Simulation summary

Task: estimate the r²SCAN result for tetragonal Co<sub>7</sub>Pd (space group No. 123).
Answer: bulk modulus 200 GPa

Task: estimate the r²SCAN result for tetragonal NiPtSi (space group No. 129).
Answer: bulk modulus 231 GPa

Task: estimate the r²SCAN+rVV10 result for monoclinic CdO<sub>5</sub>Se<sub>2</sub> (space group No. 15).
Answer: bulk modulus 44 GPa

Q: What does r²SCAN give for rock salt MgS?
A: The bulk modulus is 80 GPa.
When it is measured, the bulk modulus is 78.9 GPa.

Task: estimate the r²SCAN result for rhombohedral CaGdN<sub>5</sub>Ti<sub>3</sub> (space group No. 160).
Answer: bulk modulus 218 GPa

Task: estimate the r²SCAN result for CuRh2O6 (space group Pnnm).
Answer: bulk modulus 200 GPa

Task: estimate the r²SCAN result for tetragonal CaFe<sub>2</sub>Si<sub>2</sub> (space group No. 139).
Answer: bulk modulus 106 GPa

Task: estimate the r²SCAN+rVV10 result for ThPbBi (space group P4/nmm).
Answer: bulk modulus 70 GPa

Q: What does r²SCAN+rVV10 give for K2Mg(CO3)2 (space group R-3m)?
A: The bulk modulus is 70 GPa.
Experimentally, it has a bulk modulus of 57 GPa (single crystal, synchrotron single-crystal XRD in a diamond-anvil cell).

Task: estimate the GGA-PBE result for C15 Co<sub>2</sub>Ta (NM calculation).
Answer: bulk modulus 252 GPa

Q: What does r²SCAN give for tetragonal IrKRuSb<sub>2</sub> (space group No. 129)?
A: The bulk modulus is 40 GPa.

Q: What does r²SCAN+rVV10 give for Cs2HgSnPo4 (space group I-42m)?
A: The bulk modulus is 17 GPa.

Task: estimate the GGA-PBE result for hexagonal AlInO<sub>3</sub> (space group No. 194).
Answer: bulk modulus 182 GPa

Task: estimate the r²SCAN result for orthorhombic Br<sub>3</sub>RbSn (space group No. 62).
Answer: bulk modulus 19 GPa

Q: What does r²SCAN give for monoclinic BiLaSb<sub>4</sub> (space group No. 11)?
A: The bulk modulus is 41 GPa.

Task: estimate the r²SCAN+rVV10 result for Sr3Cu2Sc2O5S2 (space group I4/mmm).
Answer: bulk modulus 104 GPa